Task: estimate the r²SCAN result for the (10-10) surface of Y3CuSiS7 (P6_3, hexagonal).
Answer: valence band maximum below the vacuum level 5.83 eV

Task: estimate the r²SCAN result for Sr3GaN3 (P6_3/m, hexagonal).
Answer: mean atomic volume 19.2 A^3/atom
When it is measured, the volume is 19.25 Å³/atom (235 K, diffraction).